First-principles data

HSE06 gives Cs2ZrBr5I [I4mm, tetragonal] a computed minimum direct band gap of 3.456 eV.

HSE06 predicts that MnS2 [R-3m] (+1.2% biaxial strain in the (0001) plane) has a net magnetization of 1.0 Bohr magnetons per atom.

AM05 gives Ba2RuInO6 [Fm-3m] (+0.5% biaxial strain in the (111) plane) (remark: not the ground state) a net magnetization of 0.3 Bohr magnetons per atom.

r2SCAN predicts that Sn5Pb4Si [R3m] has a volume of 36 Å^3/atom.

r2SCAN predicts that RuPt [P4/nmm] has an incompressibility of 298 GPa.

HSE06 predicts that HfRhPdCu [Pmmm, orthorhombic] has a DOS near EF (about ±0.2 eV) of 0.144 states/eV per atom.

LDA predicts that BaCaAu2Bi2 [P-3m1, trigonal] has a lowest optical phonon frequency at Γ (imaginary shown as negative) of 22.14 cm-1.

PBEsol+D3 predicts that C2H3AgClN [P21/m, monoclinic] (6 GPa) has a computed band gap of 2.5 eV.

optB86b-vdW predicts that SrZn2O3 [Immm, orthorhombic] (remark: doubtful: it includes the strain energy of another functional's geometry) has a heat of formation of -2.0 eV/atom.

PET-OMat-S (machine-learned potential) gives Ga2Se2Te [I41md] (-1% uniaxial strain along [001]) a volume of 30 Å^3/atom. In experiments on unstrained Ga2Se2Te (I41md), the volume is 28.26 Å³/atom (diffraction).

PBEsol predicts that Zr3Sc2Zn [P4/mmm, tetragonal] has a volume of 21 Å^3/atom.

MACE-MPA-0 (machine-learned potential) gives Sm2Rh6BC [Fm-3m, cubic] a lowest optical phonon frequency at Γ (imaginary shown as negative) of 78.98 cm-1.

r2SCAN gives SrCa2SSe2 [Immm, orthorhombic] a unit-cell parameter a of 4.220 Å, a lattice parameter b of 5.973 Å, a lattice constant c of 12.67 Å, a volumetric mass density of 3.719 g/cm3, an average distance from each atom to its closest neighbor of 2.952 Å and a mean nearest-neighbour (NN) distance of strontium for a coordination number of 6 of 3.037 Å.

MACE-MPA-0 (machine-learned potential) gives Zr2Sn [I4/mcm, tetragonal] a Voigt–Reuss–Hill shear modulus of 52.37 GPa, an aggregate Young's modulus Y (VRH) of 134.0 GPa, a c11 of 165.5 GPa, a c12 of 85.23 GPa, a c13 of 65.32 GPa and a c33 of 150.8 GPa.

PET-OMat-S (machine-learned potential) gives Ba2HfZrO6 [P4/mmm, tetragonal] ((001)-plane biaxial strain: -2.4%) a strain energy Es of 19.53 meV atom⁻¹ and an average of the two in-plane principal stresses (tension taken as positive) of -9.154 GPa.

OFR2 predicts that Na2LaBiTeS3 [Pm, monoclinic] (remark: doubtful) has an average electron effective mass of 0.33 mₑ.

HISS gives CdHg2ZnTe2S2 [Amm2] a directionally averaged hole effective mass (harmonic mean) of 0.205 mₑ and an E_mix (ref. CdHg2ZnTe4 and CdHg2ZnS4, both Amm2) of 49.32 meV atom⁻¹.

r2SCAN+rVV10 gives W3TiSe4Te4 [Pmm2, orthorhombic] a lowest optical phonon frequency at Γ (imaginary shown as negative) of 20.56 cm-1.

HSE12 predicts that CdTi2C [R3m] has a volume of 15 Å^3/atom.

PBEsol gives Ba2Sr2Ti2Te7Se [P1, triclinic] (4 GPa) a unit-cell parameter a of 6.951 Å, a lattice parameter b of 6.711 Å, a lattice constant c of 9.664 Å, a volumetric mass density of 5.968 g/cm3, an average distance from each atom to its closest neighbor of 2.716 Å and a shortest Te nearest-neighbour distance of 2.528 Å.

rMS-RPBEl gives YRu2Ga2C [P4/mmm, tetragonal] (in the YFe2Ga2C lattice) a DOS near EF (about ±0.2 eV) of 0.475 states/eV per atom.

HSE06 gives barium aluminum niobate [Fm-3m, cubic] a unit-cell parameter a of 7.950 Å, a volumetric mass density of 6.485 g/cm3 and an average distance from each atom to its closest neighbor of 2.145 Å.

PBEsol predicts that BaHOCl [P63mc, hexagonal] has a heat of formation of -2.2 eV/atom. When BaCl2Ba(OH)2 (phase not stated) is measured, the formation enthalpy is -1824.4 kJ/mol (298 K).

LDA gives ordered Ga0.5Al0.5N [R3m, rhombohedral] a volume of 11 Å^3/atom.

PET-MAD-S 1.6 (machine-learned potential) predicts that YScSe2 [R3m, rhombohedral] has a lowest optical phonon frequency at Γ (imaginary shown as negative) of 145.1 cm-1.

HSE06+D3(BJ) predicts that Pt3SSe5 [R3] (remark: doubtful: it relaxed to a cell whose proportions differ from the given one's by over 8%) has a volume of 19 Å^3/atom.

GW (G0W0 from HSE06) predicts that Al2TeSe4 [I4/m, tetragonal] (ε_[110] = -3%, uniaxial) has a computed band gap of 2.7 eV.

AM05 predicts that ordered Mg0.75Cd0.25O [Cmmm, orthorhombic] (15 GPa) has a volume of 10 Å^3/atom.

r2SCAN+D3(BJ) predicts that titanium monofluoride [R-3m, rhombohedral] ((0001)-plane biaxial strain: -1%) has a volume of 13 Å^3/atom.

HSE06 gives LiCuInAlTe3S [P1] a volume of 27 Å^3/atom.

rev-vdW-DF2 gives SrAlSn3 [I4mm, tetragonal] (remark: doubtful: this method may have relaxed the cell to another structure than the given one) a DOS near EF (about ±0.2 eV) of 0.429 states/eV per atom.

r2SCAN gives Zr3NbAl2C2 [P3m1] a computed band gap of 0.0 eV.